DFT results

Formula; Symmetry; System; Functional; Remark; Result; experimental value
TaNbW2Al12; Pmmm; -; PET-OMat-S (machine-learned potential); -; softest optical mode frequency at q = 0 (negative if unstable) 76.92 cm-1; -
rock-salt titanium nitride; Fm-3m; -; PBEsol; -; V/N 9.4 Å3/atom; volume = 9.49 Å³/atom (diffraction)
CuGaAsCl; I2_12_12_1; -2.4% biaxial strain in the (100) plane; PET-OMat-S (machine-learned potential); -; "strain energy Es 4.192 meV/atom; mean in-plane stress σ∥ (positive = tensile) -1.249 GPa"; -
In2AlSb2As; P3m1; -; PBEsol; -; enthalpy of formation -0.13 eV per atom; -
Hf3GeO8; Cm; -; PBE; -; Hf-site bond distance averaged over the first neighbor shell 2.060 Å; -
willemite-II Si3N4; I-43d; +1.5% uniaxial strain along [111]; PBEsol; doubtful; harmonic mean of the directional hole effective masses 1.296 m0; -
IrIn; Pm-3m; -; AM05; -; V/N 16.5 Å3/atom; -
Si3C; P-4m2; +3.6% biaxial strain in the (001) plane; SevenNet-0 (machine-learned potential); doubtful: it relaxed to a cell whose proportions differ from the given one's by over 8%; softest optical mode frequency at q = 0 (negative if unstable) 224.3 cm-1; -
Ga5AlAs6; Cm; -1.5% biaxial strain in the (001) plane; HSE06@PBE; -; calculated lowest direct band-gap energy E_dir 1.183 eV; -
tetragonal PTO; P4mm; -1.2% biaxial strain in the (001) plane; PBEsol; -; calculated energy band gap 1.68 eV; -
TaNbN2; Pmm2; -; PBE; -; near-Fermi-level density of states (DOS, window half-width ≈ 0.2 eV) 0.059 states/eV per atom; -
K5NBr2; P4/mmm; -; r2SCAN; doubtful; near-Fermi-level density of states (DOS, window half-width ≈ 0.2 eV) 0.145 states/eV per atom; -
K2MnO3; Cmcm; -; r2SCAN; -; net spin moment 0.00 μB per atom; -
BaSrZr2O6; P4/mmm; +1% biaxial strain in the (001) plane; HSE06@PBE; -; calculated energy band gap 5.03 eV; -
molybdenum ditelluride; -; sheet, +0.5% biaxial strain in its plane; PBE; -; "harmonic mean of the directional hole effective masses 0.649 m0; strain energy Es 0.500 meV/atom; mean in-plane stress (σxx + σyy)/2 (negative in compression) 0.499 N/m"; -
In6TeS5; -; sheet, +0.75% uniaxial strain along a shortest lattice vector; HSE06@PBE; doubtful; E_vac − E_CBM 4.12 eV; -
W2V2Se3Te5; P3m1; no spin; rev-vdW-DF2; -; energy relative to the ferromagnetically initialized configuration 49.05 meV per V atom; -
Cd3ZnSe2Te2; Cm; -1% uniaxial strain along [001]; PBE; -; "harmonic mean of the directional hole effective masses 0.137 m0; strain energy Es 0.482 meV/atom; uniaxial stress (tension positive) -0.426 GPa"; -
VW3; Cmmm; +0.5% biaxial strain in the (001) plane; PBEsol; -; V/N 15.1 Å3/atom; -
W2S3Se; -; sheet, +2% biaxial strain in its plane; LDA; -; harmonic mean of the directional hole effective masses 1.414 m0; -
PbAs2S4; Pnma; at 8 GPa; LDA; -; average electron effective mass 0.26 m0; -
CoNi2Cu; P4mm; -3% biaxial strain in the (001) plane; EAM (force field); -; "strain energy Es 14.09 meV/atom; mean in-plane stress σ∥ (positive = tensile) -7.176 GPa"; -
RbLiTa2O6; Amm2; -3% biaxial strain in the (001) plane, other dimensions held; PBE; -; "strain energy Es 33.02 meV/atom; mean in-plane stress σ∥ (positive = tensile) -14.03 GPa"; -
Ba2SnTiO6; Fm-3m; -2% biaxial strain in the (001) plane; PBE; without LO-TO splitting; highest Γ-point phonon frequency 756 cm-1; -